| Crystal | Symmetry | System | Method | Result | measured |
|---|---|---|---|---|---|
| MgTiCo2 | Fm-3m | - | GGA-PBE | volume 13 Å³ per atom | - |
| rhombohedral C4 Cu1 Rb3 | R-3m | - | r²SCAN | calculated least direct gap 3.10 eV | - |
| tetragonal Eu3 N4 O2 Y3 | P4/mmm | - | r²SCAN | shear modulus 93 GPa; Young's modulus 227 GPa | - |
| trigonal As2 Na1 O6 Rb2 Sc1 | P-3m1 | - | r²SCAN | volume 16 Å³ per atom | - |
| LiMnRuBr6 | P312 | - | r2SCAN+U+rVV10 | net magnetic moment 0.4 μB per atom | - |
| HgIn2Se4 | P3m1 | - | r2SCAN+rVV10 | calculated band gap 0.0 eV | HgIn2Se4 (I-4): band gap 1.58 eV (experimental column of Table 2) |
| LaNiI | P-3m1 | - | r2SCAN+rVV10 | calculated least direct gap 0.26 eV | - |
| orthorhombic Br2 Cu1 Sb1 Se1 | Pnma | - | HSE06+D3 | net magnetic moment 0.0 μB per atom | - |
| rhombohedral BiAlO₃ | - | - | r²SCAN | density 8.47 g/cm³; energy above competing phases 53 meV/atom; cohesive energy 5.14 eV/atom | density 8.201 g/cm³ (perovskite, from unit-cell volume) |
| ScNbO4 | I41/a | no spin | r²SCAN | volume 11 Å³ per atom | - |
| Ag4SiO4 | I-4m2 | - | r²SCAN | net magnetic moment 0.0 μB per atom | - |
| monoclinic Br2 H2 O2 | P2₁/c | - | HSE | calculated band gap 3.6 eV | - |